DFT results

tantalum dioxide fluoride (TaO2F) (P4/mmm), [001] axis strained uniaxially by -3.6%
functional: GW (G0W0 from PBE)
calculated Eg^dir: 4.192 eV
lab value: unstrained TaO2F (perovskite-type with empty A site, Pm-3m): band gap = 4.1 eV (powder, diffuse reflectance)

Al1 Cu2 In1 Se4 (I-4), [100] axis strained uniaxially by +1.5%
functional: DFT-PBEsol
remark: doubtful: the gap is so narrow that the bands may be inverted
directionally averaged hole effective mass (harmonic mean): 0.127 m_e

C2 Pb1 Si1 (P3m1), -0.5% equibiaxial strain in (10-10)
functional: PET-OMat-S (machine-learned potential)
remark: without LO-TO splitting
highest phonon wavenumber at q = 0 (without LO–TO splitting): 780 1/cm

Hg1 Se2 Te2 Zn3 (Pm)
functional: Stillinger-Weber (force field)
GH: 25.89 GPa
Young's modulus (Voigt–Reuss–Hill average): 68.59 GPa
Poisson's ratio from the Hill-averaged bulk and shear moduli: 0.325
vL (polycrystal): 3.976 km s⁻¹
transverse acoustic velocity vT in polycrystalline form: 2.026 km s⁻¹
Debye temperature ΘD from the average sound velocity: 226.3 K

Cd1 In4 Se8 Zn1 (C2)
functional: DFT-PBEsol
CBM effective mass: 0.10 m_e

Ge1 Ni1 Pt3 Si3 (Pm), under 5 GPa
functional: DFT-PBEsol
a-axis length: 5.445 Å
cell parameter along the b axis: 3.538 Å
length of lattice vector c: 5.855 Å
calculated density: 11.79 g/cc
mean distance to the closest neighbouring atom: 2.367 Å
min. Ni–1NN distance: 2.343 Å

Ba2 F2 Fe1 Ga1 O4 (I4/mmm), same cell size and shape as Ba2ScGaO4F2
functional: DFT (LDA)
maximum atom-resolved spin moment: 3.512 μ_B

Ga2 Li1 Sc2 (P4/mbm), under biaxial strain of +2.4% in the (100) plane, other dimensions fixed
functional: PET-OMat-S (machine-learned potential)
strain energy: 9.286 meV/atom
average in-plane normal stress (+ tensile, − compressive): 2.969 GPa

willemite-II trisilicon tetranitride
functional: DFT (LDA)
enthalpy of formation: -1.42 eV atom⁻¹
lab value: Si3N4 (β, P63): formation enthalpy = -852 kJ/mol

Nb4 Se5 Te3 (P3m1)
functional: PBE+D3(BJ)
calculated density: 7.005 g/cc
mean distance to the closest neighbouring atom: 2.660 Å
a-axis length: 3.483 Å
length of lattice vector c: 25.92 Å
average distance from the Nb site to its 6 nearest neighbors: 2.669 Å

Li1 Na5 Se6 (Amm2)
functional: DFT (LDA)
remark: doubtful
enthalpy of formation: -0.88 eV atom⁻¹

PtNi (P4/nmm), on the lattice of RuNi
functional: DFT-PBEsol
total magnetic moment per atom: 0.41 Bohr magnetons per atom
lab value: unstrained PtNi (disordered, Fm-3m): saturation moment per atom = 0.25 μB (disordered, vibrating sample magnetometer)

I2 K1 P1 Pb2 (P-6m2), under 2 GPa
functional: PET-MAD-S 1.6 (machine-learned potential)
atomic volume: 32.7 Å³/atom

rock-salt ZnTe (Fm-3m)
functional: WC
density of states within about 0.4 eV of the Fermi energy: 0.392 states/eV per atom
energy relative to wurtzite: 149.8 meV/atom

Mg14AlGa (P-6m2)
functional: SCAN
remark: doubtful: it includes the strain energy of another functional's geometry
enthalpy of formation: -0.02 eV atom⁻¹

Gd1 La1 O3 (P3m1)
functional: DFT (LDA)
enthalpy of formation: -3.82 eV atom⁻¹